{"formula": "Sc₆BiSb", "sg": "P6̄m2, No. 187", "xc": "SevenNet-l3i5 (machine-learned potential)", "shear modulus (VRH average) [GPa]": 22.15, "Young's modulus (Voigt–Reuss–Hill average) [GPa]": 60.17, "c11 [GPa]": 99.13, "c12 [GPa]": 61.67, "c13 [GPa]": 51.82, "c33 [GPa]": 108.5}
{"formula": "γ-InSe", "sg": "R3m", "xc": "PBE+D3(BJ)", "shear modulus (VRH average) [GPa]": 14.90, "Young's modulus (Voigt–Reuss–Hill average) [GPa]": 37.74, "total-energy difference E − E_P6̄m2 [meV/atom]": -0.50}
{"formula": "NbSiC2", "sg": "P3m1", "xc": "PET-OMat-S (machine-learned potential)", "shear modulus (VRH average) [GPa]": 58.46, "Young's modulus (Voigt–Reuss–Hill average) [GPa]": 158.7, "c11 [GPa]": 314.7, "c12 [GPa]": 108.4, "c13 [GPa]": 109.9, "c33 [GPa]": 387.3}
{"formula": "Cd6Se3TeS2", "sg": "P2", "xc": "PET-OMat-S (machine-learned potential)", "shear modulus (VRH average) [GPa]": 19.32, "Young's modulus (Voigt–Reuss–Hill average) [GPa]": 51.16, "Poisson's ratio νH in the Hill approximation": 0.324, "longitudinal acoustic velocity (polycrystalline average) [km s⁻¹]": 3.572, "polycrystalline transverse sound velocity [km s⁻¹]": 1.823, "Debye temperature derived from elastic moduli [K]": 204.6}
{"formula": "ordered Sn₀.₂₅Si₀.₂₅Ge₀.₅", "sg": "P4̄m2, No. 115", "xc": "GGA-PBEsol", "remark": "doubtful: differences from other cells or methods may come from unequal k-meshes, smearings or other settings", "shear modulus (VRH average) [GPa]": 40.11, "Young's modulus (Voigt–Reuss–Hill average) [GPa]": 99.50, "c11 [GPa]": 121.7, "c12 [GPa]": 26.08, "c13 [GPa]": 43.74, "c33 [GPa]": 104.0}
{"formula": "t-hafnium dioxide", "experimental value": "HfO2 (P21/c): shear modulus = 109.2 GPa (powder, sonic resonance at room temperature); HfO2 (monoclinic, P21/c): Young's modulus = 246 GPa (ceramic, 298 K); HfO2 (phase not stated): Poisson's ratio = 0.25 (bulk value)", "xc": "GGA-PBE", "remark": "doubtful", "shear modulus (VRH average) [GPa]": 48.17, "Young's modulus (Voigt–Reuss–Hill average) [GPa]": 132.7, "Poisson's ratio νH in the Hill approximation": 0.377}
{"formula": "SnPbSi6", "sg": "R3m", "xc": "GFN1-xTB (tight binding)", "shear modulus (VRH average) [GPa]": 13.27, "Young's modulus (Voigt–Reuss–Hill average) [GPa]": 36.32, "c11 [GPa]": 92.48, "c12 [GPa]": 43.56, "c13 [GPa]": 21.23, "c33 [GPa]": 68.66}
{"formula": "In₃Ga₃P₂As₄", "sg": "Cm, No. 8", "xc": "PET-OMat-S (machine-learned potential)", "shear modulus (VRH average) [GPa]": 31.26, "Young's modulus (Voigt–Reuss–Hill average) [GPa]": 78.92, "Poisson's ratio νH in the Hill approximation": 0.262, "empirical-model Hv [GPa]": 4.721, "longitudinal acoustic velocity (polycrystalline average) [km s⁻¹]": 4.434, "polycrystalline transverse sound velocity [km s⁻¹]": 2.517}